DFT results

Calculations on a GaPt2CoFe4(112) slab in P4/mmm, #123 with r²SCAN yield a surface energy of 1.8 J/m2.

With r²SCAN, we obtain for NbInO3 in Cc, #9 a formation energy of -2.3 eV/atom.

With r²SCAN+rVV10, we obtain for BiBa2NaO in P4/mmm, #123 a formation energy of -1.7 eV/atom.

With r²SCAN, we obtain for MgK2H4 in I4/mmm, #139 a theoretical band gap of 4.0 eV.

Calculations on WHgI6 in P-1, #2 with HSE06+D3 yield a theoretical band gap of 1.5 eV.

With HSE06, we obtain for manganese(II) antimonate in P-31m, #162 a theoretical least direct gap of 2.91 eV. As measured, MnSb2O6 (P321) has a band gap of 1.78 eV (nanostructure, photoacoustic spectroscopy).

With r²SCAN+U, we obtain for double perovskite FeCa2SbO6 a density of 5.03 g/cm³ and an energy above competing phases of -19 meV/atom.

With r²SCAN+DMFT at 600 K, paramagnetic, we obtain for AlMo2B3O9 in C2/c, #15 (double counting: following, bands: r2scan, kelvin: 600) a paramagnet's largest lasting local moment along one axis by DMFT of 2.85 μB.

With HSE06, we obtain for Mg2MnWN4 in P63/mmc a theoretical band gap of 0.6 eV.

Calculations on VTaCa2O6 in P21/c, #14 with r²SCAN yield a formation energy of -3.2 eV/atom.

With r²SCAN+U, we obtain for NaCuO2 in R-3m a largest atomic moment of 0.98 μB, a magnetisation of 0.00 T and a lead of parallel spins over the best other order of -2 meV per magnetic atom.

With r²SCAN, we obtain for CuTcN2 in P-6m2 a shear modulus of 106 GPa and a Young's modulus of 279 GPa.

Calculations on a WV8Ge(121) slab in I41/a, #88 with r²SCAN yield a work function of 4.3 eV.

With r²SCAN+U, we obtain for copper monoxide in I41/acd, #142 a density of 6.79 g/cm³ and an energy above competing phases of 56 meV/atom. Experimentally, CuO (C2/c) has a density of 6.5 g/cm³ (298 K).

Calculations on InTaRu2 in Fm-3m, #225 with the RPA on the bulk modulus (on r²SCAN's orbitals) yield a bulk modulus by the RPA of 236 GPa.

Calculations on V2ZrO5 in Cmcm, #63 with r²SCAN+U yield a net magnetic moment of 0.0 μB/atom.